crystal; symmetry; case; theory; mean atomic volume [Å³/atom]; measured
Cu2ZnSnS4 (copper zinc tin sulphide); No. 40; +2.4% strain applied along the [100] axis; PET-OMat-S (machine-learned potential); 20.7; unstrained Cu2ZnSnS4 (I-4): volume 20.02 Å³/atom (293 K, diffraction)
K2GeBr6; No. 87; -; DFT-LDA; 27.6; -
NbRu2In; No. 225; -; DFT (PBEsol); 15.7; -
WFeB2; No. 62; -1% strain applied along the [001] axis; r2SCAN meta-GGA; 9.1; -
La3Ni4Ga2; No. 12; +1.6% (100) biaxial strain; DFT (PBEsol); 19.1; unstrained La3Ni4Ga2 (C2/m): volume 19.89 Å³/atom (diffraction)
BaAg2SiTe3Se; Cmm2; -; WC; 29.1; -
GdCuSTe; No. 166; -1% strain applied along the [0001] axis; PET-OMat-S (machine-learned potential); 24.1; -
Nb6Fe7; No. 166; -; MEAM (force field); 14.4; -
SnO (tin(II) oxide); No. 31; -; r2SCAN+rVV10; 18.9; SnO (P4/nmm): volume 17.46 Å³/atom (diffraction)
Ba2Cu2PAs; P-6m2; -; PET-OMAD-S (machine-learned potential); 23.5; -
hexagonal zinc telluride; No. 186; wurtzite starting geometry; r2SCAN meta-GGA; 28.6; volume 27.59 Å³/atom (diffraction)
Fe4Co4PtNi; No. 38; -; DFT (PBEsol); 11.2; -
beta-BBO (barium metaborate); -; -2% strain applied along the [0001] axis; DFT (PBEsol); 13.4; unstrained BaB2O4 (R3c): volume 13.72 Å³/atom (298 K, diffraction)
HfZr2Ga4; No. 71; -; DFT (PBEsol); 18.1; -
AuGaGeSe4; No. 82; -; GAM; 27.7; -
FeSb2O6; No. 163; -; MACE-MPA-0 (machine-learned potential); 11.7; -